DFT results

Ca3TbAu2As4 [R-3m, rhombohedral], neutral vacancy on the Tb sublattice
functional: r²SCAN
remark: 4f moments left out
change in total supercell magnetisation on introducing a vacancy: 0.00 μ_B

ScFe4Co3 (110) [P4/mmm, tetragonal]
functional: r²SCAN
E_vac − E_F: 4.3 eV

RbKTa2Te2O12 [P312], (0001) surface
functional: r²SCAN
γ_surf: 0.3 J/m^2

K2CeY2Zr2O10 [I4/mmm, tetragonal]
functional: HSE06
computed direct band gap: 3.81 eV

Na2Li8Cu19 [P-3m1, trigonal]
functional: r2SCAN+rVV10
bulk elastic modulus: 68 GPa

Na4MgGa2SnO8 [P2/m, monoclinic]
functional: HSE06
computed fundamental gap including spin–orbit effects: 4.84 eV

Zr25Pd3Ge12 [C2, monoclinic], nonmagnetic calculation
functional: r²SCAN
ρ_calc: 7.24 g cm⁻³
E_coh per atom: 5.80 eV atom⁻¹
total DOS at the Fermi energy: 0.643 per eV per atom

NdNiSi2 (001) [Cmcm, orthorhombic], nonmagnetic calculation
functional: r²SCAN
γ_surf: 1.4 J/m^2

Sc4AlN3 [Pmmn, orthorhombic]
functional: r²SCAN
ΔH_f: -1.7 eV atom⁻¹

NbPt3 [I4/mmm], (112) surface
functional: RPBE
H adsorption energy (RPBE): -0.23 eV

gadolinium aluminum garnet [Ia-3d, cubic]
functional: a calculation of Ce³⁺'s light (PBEsol ΔSCF and a learned potential's force constants)
bandwidth of each component of the Ce³⁺ emission doublet at 300 K: 245 meV

BaPd2Bi2 [P21/m, monoclinic]
functional: r2SCAN+rVV10
ρ_calc: 9.80 g cm⁻³
energy relative to competing phases: -56 meV/atom
E_coh per atom: 3.95 eV atom⁻¹
total DOS at the Fermi energy: 0.49 per eV per atom